[PBE] c-boron nitride: V/N = 6.0 Å³/atom [expt.: volume 5.91 Å³/atom (diffraction)]
[PBE] rock salt zirconium(III) nitride: D(E) averaged from about 0.4 eV below to about 0.4 eV above E_F = 0.332 states/eV per atom
[PBEsol] phi-AgIn2 (space group I4/mcm): V/N = 21.8 Å³/atom [expt.: volume 22.17 Å³/atom (diffraction)]
[HSE06] Li2AlGaTe4 (space group I-4): calculated band gap = 2.50 eV